Simulation summary

| Formula | Symmetry | Functional | Volume [A^3/atom] | measured |
|---|---|---|---|---|
| intermetallic Y3Ir2PtSn3 | P-62m | DFT-r2SCAN | 21 | - |
| neodymium platinum boride (NdPt3B) | P4mm | DFT-r2SCAN | 16 | volume 16.06 Å³/atom (diffraction) |
| NdRhSb | Pnma | DFT-r2SCAN | 23 | - |
| intermetallic AcPd2Pb | Fm-3m | r2SCAN+rVV10 | 23 | - |
| delafossite copper(I) gallium oxide | - | r2SCAN+rVV10 | 11 | volume 11.32 Å³/atom (diffraction) |
| intermetallic Pt2In5 | Cmcm | DFT-PBE | 23 | - |
| silver rhodium chloride (Ag3RhCl6) | R3 | DFT-r2SCAN | 23 | - |
| gallium titanium nitride (Ga2Ti4N3) | R-3m | DFT-r2SCAN | 12 | - |
| intermetallic TcCoAl4 | P4/mmm | DFT-r2SCAN | 14 | - |
| intermetallic Y3Pd2 | R-3 | DFT-r2SCAN | 25 | - |
| Zr2Al4C5 | R-3m | DFT-r2SCAN | 12 | Zr2Al4C5 (R3m): volume 11.86 Å³/atom (diffraction) |
| CsTlGe2Cl6 | R3 | r2SCAN+rVV10 | 30 | - |